Computed values

With r2SCAN, we obtain for Al10 Tc2 Th1 (Cmcm, #63) a bulk modulus of 123 GPa.
With HSE06, of the electrons alone, at long wavelengths, we obtain for Hg1 O5 Zr2 (Cmcm, #63) an optical anisotropy Δn of 0.085 and a real part of the refractive index of 2.037.
Calculations on LaCuOS (P4/nmm) with HSE06 yield a calculated minimum direct band gap of 2.89 eV. Experiment gives it a band gap of 3.14 eV (tetragonal, direct).
Calculations on Al6 Fe5 (Immm, #71) with r2SCAN+DMFT at 600 K with a fixed double counting, paramagnetic, with an assumed rate for phonons yield an electrical resistivity at 600 K from dynamical mean-field theory of 139 uOhm cm and a paramagnetic-state thermoelectric power at 600 K from dynamical mean-field theory of -12 uV/K.
With r2SCAN, with independent particles, we obtain for Ga6 Mn1 Nd2 (Fm-3m, #225) a film extinction coefficient at 365 nm of 3.23 and an index of refraction of the film at 365 nm of 2.56.
Calculations on wurtzite-stannite Cu2ZnGeS4 (Pmn21, #31) with r2SCANh, of the electrons alone, at long wavelengths yield an optical anisotropy Δn of 0.114 and a real part of the refractive index of 2.602. In the lab, Cu2ZnGeS4 (I-4) shows a refractive index of 2.65 (at 886 nm, variable-angle spectroscopic ellipsometry).
With r2SCAN, we obtain for S2 Tb2 Te1(0 1 1) (Immm, #71) (remark: 4f levels left out) a VBM depth below vacuum of 5.92 eV.
With r2SCAN, we obtain for ZrCuSiAs-type LaZnAsO a phonon thermal conductivity κph in the direction where it is highest, from the Boltzmann equation with r2SCAN at 300 K of 7.63 W/mK and a lattice thermal conductivity enhancement on isotopic purification at 300 K (r2SCAN) of 0.7 %.